First-principles data

When LaGd2FeC in Pnma, No. 62 is calculated with PBE, the heat of formation is 0.1 eV/atom. We ran r2SCAN+rVV10 on KZnP in P-6m2, No. 187 and found that its cell volume per atom is 24 Å³/atom. When KZnP (P63/mmc) is measured, the volume is 24.48 Å³/atom (diffraction).